DFT results

formula & symmetry & method & K$_0$ [GPa] & measured \\
\hline
HfNbSnC & P-3m1 & PBEsol & 163 & - \\
TiAu$_4$Al$_3$ & P4/mmm & HSE06 & 143 & - \\
Cs$_2$Ag$_2$SeTe & P-6m2 & PBEsol & 29 & - \\
Cd3MgS2Te2 & R3m & PBEsol & 47 & - \\
Au$_4$GeBi$_2$S & I4/mmm & PBEsol & 99 & - \\
WC-type VN & P-6m2 & PBEsol & 363 & VN (Fm-3m): bulk modulus 267.7 GPa (film, from elastic constants measured by line-focus acoustic microscopy) \\
Be$_2$CdSe$_3$ & Cc & MACE-MPA-0 (machine-learned potential) & 63 & - \\
Mg2CdHgS2Se2 & Pmm2 & PET-OMAD-S (machine-learned potential) & 52 & - \\
In$_2$Ga$_3$BP$_6$ & Pmm2 & GFN1-xTB (tight binding) & 82 & - \\
TiCuAl & Imma & MACE-MPA-0 (machine-learned potential) & 121 & - \\
hcp Ca & - & r2SCAN & 18 & Ca (fcc, Fm-3m): bulk modulus 17 GPa \\
PtNiCu2 & P4/mmm & EAM (force field) & 180 & - \\
Sr2AuO2Br & R-3m & PBEsol & 52 & - \\
LaYAgMg & P4mm & PBEsol & 50 & - \\
Sc$_2$AuIn & P4/mmm & HSE06 & 88 & - \\
PdRh$_2$ & Immm & PBEsol & 263 & - \\
In$_6$PAs$_3$Sb$_2$ & P-4m2 & PBEsol & 52 & - \\
MgLa3N & Pm-3m & HSE06 & 58 & - \\
Ba2Ag3Ga & Pmm2 & MACE-MPA-0 (machine-learned potential) & 28 & - \\
GaAlNP & P3m1 & MACE-MPA-0+D3(BJ) (machine-learned potential) & 93 & - \\
NaAlI$_4$ & I-4 & PBEsol & 5 & - \\
InPO$_4$ & I4$_1$/amd & LDA & 173 & InPO4 (Cmcm): bulk modulus 97 GPa (powder, synchrotron XRD in a diamond anvil cell) \\
NbZrS2Te2 & Cm & rVV10 & 35 & - \\
YCoZnAl2 & I4mm & HSE06 & 94 & - \\